DFT results

With DFT-PBE, we obtain for YSc2N3 (P-3m1, trigonal) (+1.6% uniaxial strain along [1-100]) a length of lattice vector a of 3.327 Å, a unit cell dimension c of 8.030 Å, a density of 4.810 g/cm^3, a mean nearest-neighbor separation of 2.309 Å, a minimum first-shell distance around Y of 2.389 Å and a maximum distance from Y to its first-shell neighbors of 2.405 Å.

With WC, we obtain for δ-MoN (P63mc, hexagonal) (-1% uniaxial strain along [0001]) a calculated band gap Eg of 0.00 eV. Measurements on unstrained MoN (P63mc) find a band gap of 0 eV (a metal, no gap).

Calculations on ScCuMn3O8 (P63mc, hexagonal) with PBE+U yield a formation energy per atom of -2.12 eV atom⁻¹.

Calculations on WMoS3Te (P3m1) (+3% biaxial strain in the (0001) plane, other dimensions held) with PBE+D3(BJ) yield a calculated band gap Eg of 0.00 eV.

Calculations on ordered Mg0.2Cd0.8S0.8Se0.2 (I-4m2, tetragonal) with PET-OMAD-S (machine-learned potential) yield an elastic tensor component C44 of 23.66 GPa.

Calculations on ordered Hf0.5Zr0.5GeO4 (P2, monoclinic) with MACE-MPA-0 (machine-learned potential) (remark: without LO-TO splitting) yield a highest-frequency Γ mode without LO–TO splitting of 731 cm⁻¹.

Calculations on In2AlAs3 (P3m1, trigonal) (on the lattice of In2AlSb3) with DFT-HSE06 yield a calculated band gap Eg of 0.00 eV.

With SevenNet-l3i5 (machine-learned potential), we obtain for AgAuNi4Sn4 (Pm) (-1.2% uniaxial strain along [010]) a total energy per atom referenced to zero strain of 0.487 meV atom⁻¹ and a tension-positive uniaxial stress of -0.706 GPa.

With r²SCAN+D3(BJ), we obtain for Cd2SnZnO4 (Pm) (+2.4% biaxial strain in the (001) plane, other dimensions held) (remark: doubtful) a total energy per atom referenced to zero strain of 11.58 meV atom⁻¹.

With SevenNet-l3i5 (machine-learned potential), we obtain for L12 MnNi3 (Pm-3m, cubic) (-2.25% biaxial strain in the (001) plane) a total energy per atom referenced to zero strain of 7.390 meV atom⁻¹ and an avg. in-plane stress (+ = tension) of -4.850 GPa.

Calculations on ordered Mg0.5Zn0.5S0.5Se0.5 (P3m1, trigonal) (+1.6% uniaxial strain along [0001]) with GW (G0W0 from PBE) yield a calculated minimum direct energy gap of 3.050 eV.

Calculations on Lu2Se3 (R-3c) with TPSS (remark: doubtful: the result may have an error that comes from the set-up or the analysis) yield an electron effective mass m* of 0.59 mₑ.

Calculations on RuCo3N (C2, monoclinic) with DFT-PBEsol yield an electronic DOS in a window of about ±0.2 eV centered on the Fermi energy of 1.291 states/eV per atom, a spin polarisation near the Fermi level of -52.24 % and a maximum local spin moment of 1.501 Bohr magnetons.

With DFT-PBE, we obtain for MgCd5S3Se3 (Pm, monoclinic) an electron effective mass m* of 0.11 mₑ.

Calculations on Ga5AlAs6 (Pm) with PET-OMat-S (machine-learned potential) yield an incompressibility of 61 GPa.

Calculations on ordered Si0.5Ge0.5 (Pmma, orthorhombic) (+1.2% uniaxial strain along [001]) with Tersoff (force field) (remark: without LO-TO splitting) yield a highest-frequency Γ mode without LO–TO splitting of 507 cm⁻¹. As measured, Si0.5Ge0.5 (diamond-type random alloy, Fd-3m) has a highest zone-centre phonon of 490 cm⁻¹ (film, 300 K, Raman scattering).

With revPBE, we obtain for ordered GaP0.2As0.6Sb0.2 (Cm, monoclinic) a direction-averaged hole mass mh (harmonic mean) of 0.091 mₑ.

Calculations on Ga2B2N3P (P3m1, trigonal) with HSE06@PBE yield a calculated band gap Eg of 1.80 eV.

Calculations on BiIn2SbTe6 (R3m, rhombohedral) with PBE+D3(BJ) yield a length of lattice vector a of 4.311 Å, a unit cell dimension c of 58.59 Å, a density of 7.005 g/cm^3, a mean nearest-neighbor separation of 2.996 Å, a minimum first-shell distance around In of 2.910 Å and a maximum distance from In to its first-shell neighbors of 3.114 Å.

Calculations on ordered In0.75Ga0.25P (Cm, monoclinic) (-1% biaxial strain in the (100) plane) with PET-MAD-S 1.6 (machine-learned potential) yield a cell volume per atom of 23.9 Å3/atom.

Calculations on MnI2 (C2/m, monoclinic) with rVV10 yield a net spin moment of 0.00 μ_B/atom.

With SevenNet-0 (machine-learned potential), we obtain for K2Sr2Si2O7 (P-3, trigonal) a cell volume per atom of 17.8 Å3/atom.

Calculations on ScAlO3 (R3) (-1.5% biaxial strain in the (0001) plane, other dimensions held) with DFT (LDA) (remark: doubtful) yield a direction-averaged hole mass mh (harmonic mean) of 3.380 mₑ.

With DFT-r2SCAN, we obtain for ordered CsTa0.5Nb0.5O3 (Pmm2, orthorhombic) (-3.6% biaxial strain in the (001) plane) a length of lattice vector a of 3.694 Å, a lattice parameter b of 7.391 Å, a unit cell dimension c of 6.458 Å, a density of 5.987 g/cm^3, a mean nearest-neighbor separation of 2.104 Å and a minimum first-shell distance around Nb of 1.794 Å.

Calculations on Ru5Si3 (Pbam) (+0.8% biaxial strain in the (001) plane) with DFT-PBEsol yield a maximum distance from Si to its first-shell neighbors of 3.103 Å and a strain perpendicular to the (001) plane of -0.709 %.

With DFT-PBEsol, we obtain for ordered CoGe0.25Si0.75 (R3, rhombohedral) a length of lattice vector a of 6.256 Å, a unit cell dimension c of 7.712 Å, a density of 7.483 g/cm^3, a mean nearest-neighbor separation of 2.313 Å, a minimum first-shell distance around Co of 2.302 Å and a maximum distance from Co to its first-shell neighbors of 2.760 Å.

Calculations on ordered Mg0.75Zn0.25O (R-3m, rhombohedral) (-1% uniaxial strain along [11-20]) with rigid-ion Morse (force field) yield a total energy per atom referenced to zero strain of 0.789 meV atom⁻¹ and a tension-positive uniaxial stress of -2.707 GPa.

With optB88-vdW, we obtain for B2 CoAl (Pm-3m) an incompressibility of 176 GPa. In the lab, CoAl (Pm-3m) shows a bulk modulus of 162 GPa (CsCl type).

With DFT-r2SCAN, we obtain for Ag2CoSi2O6 (Fdd2) a maximum local spin moment of 2.650 Bohr magnetons.

With TPSS, we obtain for Ge3Si (R3m) a cell volume per atom of 22.8 Å3/atom.

Calculations on Ag3Ni (Pm-3m) with WC yield an average vF of 5.119 10⁵ m/s.

With revPBE, we obtain for cubic ReO3 (at 15 GPa) (remark: doubtful) an electronic DOS in a window of about ±0.2 eV centered on the Fermi energy of 0.208 states/eV per atom.